Crystal; Space group; Functional; Formation energy [eV atom⁻¹]; expt.
CaPt2Si3; C2/m; DFT (r2SCAN); -0.75; -
Ca3YHf2As6; C2/m; DFT (r2SCAN); -1.40; -
Y2TiAl3; R-3m; DFT (r2SCAN); -0.49; -
Y4Pd6Pt7; Im-3m; DFT (r2SCAN); -0.86; -
LaSb2; P21/c; r²SCAN+rVV10; -1.04; LaSb2 (Cmce): formation enthalpy = -276 kJ/mol (300 K, direct-reaction isoperibol calorimetry)
Ca2ScZrBi4; P2/m; r²SCAN+rVV10; -0.80; -
LaMn4As12; Im-3; DFT (r2SCAN); -0.34; -
C2H4O; P21/c; r²SCAN+rVV10; -0.19; -